Ba2VO3H (#71) / Hartree-Fock / net moment: 0.00 μB per atom
TiPt3SiGe (#187) / SCAN / net moment: 0.11 μB per atom
TiFe2Si (#225), with the lattice vectors of TiFe2Ge / r²SCAN / net moment: 0.00 μB per atom
Fe3Pd4Si (#139) / HSE06 (remark: not the ground state) / net moment: 0.00 μB per atom
Pu4BiP3 (#221) / PBEsol / net moment: 2.49 μB per atom
MnCoLiAu6 (#8) / r2SCAN+rVV10 / net moment: 0.73 μB per atom
V2Ti2O7 (C2/m) / MS0 / net moment: 0.36 μB per atom
NiPd3 (#65) / r²SCAN / net moment: 0.51 μB per atom
D019 Fe3Ga (#194), (0001) plane strained biaxially by -1.5% / PBEsol / net moment: 1.56 μB per atom
Na3CrF6 (#163) / r2SCAN+rVV10 / net moment: 0.30 μB per atom
BaCo2Si (#194) / HSE06 / net moment: 0.95 μB per atom
Tm2O2Se (#164), with the lattice vectors of Tm2O2S / SCAN+rVV10 / net moment: 0.80 μB per atom
TaMnNi5Rh (Pmmm), +1.6% uniaxial strain along [010], other dimensions held / LDA / net moment: 0.50 μB per atom
AmO2 (Fm-3m), +2.25% biaxial strain in the (001) plane, other dimensions held / PBEsol+SOC / net moment: 1.55 μB per atom
GdSn (#221), with the lattice vectors of LaSn / PBEsol / net moment: 3.56 μB per atom
D03-ordered Fe3Al, +0.75% [110] uniaxial strain / PBEsol+SOC / net moment: 1.45 μB per atom [measured: unstrained Fe3Al (Fm-3m): saturation moment per atom 1.3 μB]
Th2CrSnN2As2 (#115) / r²SCAN / net moment: 0.47 μB per atom
Fe4CuAl5 (#123) / PBEsol / net moment: 0.21 μB per atom
Pb2CoTeO6 (#148) / LDA / net moment: 0.30 μB per atom
Heusler HfCo2Sn (#225) / PBEsol / net moment: 0.49 μB per atom [measured: net moment 0.502 μB/atom (or 2.15 when corrected for impurity phases, extrapolated to 0 K, by SQUID magnetometry, on an arc-melted, annealed sample)]
Mn2AlB2 MAB phase, -1% [001] uniaxial strain / HISS (remark: doubtful: the run may have ended in a false, metastable or unconverged electronic or spin state) / net moment: 0.32 μB per atom
Co4Rh5Zn (P4/mmm) / PBEsol / net moment: 0.77 μB per atom
Co3AuAl4 (#156) / rVV10 / net moment: 0.41 μB per atom
Tl2RuCl2Br4 (C2/m), -2.25% biaxial strain in the (010) plane / PBEsol / net moment: 0.22 μB per atom
TiVO4 (P212121) / HSEsol / net moment: 0.17 μB per atom
Sr2FeNbO6 (#12), +1.2% [010] uniaxial strain / PBEsol (remark: not the ground state) / net moment: 0.49 μB per atom
CrCu5 (#12) / r²SCAN / net moment: 0.00 μB per atom
YMnFeGe2 (#119), (001) plane strained biaxially by -0.75% / PBEsol / net moment: 0.62 μB per atom
Re3Se2Te4 (#187) / HSE12 / net moment: 0.23 μB per atom
Au7Mn2 (#162) / TM (remark: not the ground state) / net moment: 0.96 μB per atom
LaMnCuP2 (F222) / SOGGA / net moment: 0.34 μB per atom
Fe8Co3Pt2Ni3 (#38), (100) plane strained biaxially by -1.6% / PBEsol / net moment: 1.75 μB per atom